MgHf4TiNi6 in Imm2, -1% biaxial strain in the (001) plane / CHGNet 0.3.0 (machine-learned potential) / energy relative to the unstrained cell 1.066 meV/atom / mean in-plane stress, positive in tension -1.050 GPa
Tl₂SeCl₄Br₂ in I4/mmm / DFT (LDA) / volume 26 Å³/atom
Cs₆OSe₂ in P3̄m1, under an applied pressure of 0.5 GPa / RS-DDH / calculated band gap 3.4 eV
In₂Al₃AsP₄ in R3m, (0001) plane strained biaxially by -1.6% / DFT-HSE06 / calculated band gap 1.2 eV
intermetallic PtNiCu₂Al₆ in P3m1, (0001) plane strained biaxially by -0.5% / EAM (force field) / volume 16 Å³/atom
intermetallic Pd₂Co₃Pt₂Ni in I4̄m2, (100) plane strained biaxially by -0.75% / DFT-PBEsol / calculated band gap 0.0 eV
S in C2/c, under an applied pressure of 8 GPa / r²SCAN+D3(BJ) / calculated smallest direct gap 2.026 eV
manganese iron germanide (MnFe₆Ge) in P6̄m2, +1.2% [112̄0] uniaxial strain / SevenNet-0 (machine-learned potential) / energy relative to the unstrained cell -13.70 meV/atom / uniaxial stress, positive in tension 0.193 GPa
LaPbBi2 in P4/mmm / DFT-HSE06 / calculated band gap 0.0 eV
UPSe in P4/nmm, uniaxial [001] strain of +2.4%, laterally clamped / PBEsol+SOC / density of states within about 0.2 eV of the Fermi level 1.628 states/eV per atom / largest spin moment on one atom 1.564 μB / largest orbital moment on one atom, in size 2.120 μB; vs lab value: unstrained UPSe (P4/nmm): ordered moment = 1.35 μB (for U, 4 K, neutron powder diffraction)
intermetallic TaRu₂Al₅ in I4/mmm, under an applied pressure of 6 GPa / DFT-HSE06 / density of states within about 0.2 eV of the Fermi level 0.484 states/eV per atom / shear modulus (Hill average) 105.8 GPa / Young's modulus (Hill average) 265.5 GPa / elastic constant C11 343.9 GPa / elastic constant C12 107.4 GPa / elastic constant C13 121.5 GPa
C₄H₂N₂S₄ in P2₁/c, under an applied pressure of 4.5 GPa / rVV10 / volume 12 Å³/atom
lithium neptunium sulfide (Li₃NpS₄) in Pmmm / DFT-r2SCAN / net magnetic moment 0.2 μB/atom
intermetallic TaV₅Nb in P1̄ / DFT-PBEsol / volume 14 Å³/atom
BaAg₂GeS₃Se in P2₁ / B1WC / calculated band gap 1.5 eV
SiAl₂C in R3̄m / DFT-HSE06 / density of states within about 0.2 eV of the Fermi level 0.175 states/eV per atom / mean Fermi velocity 10.85 10⁵ m/s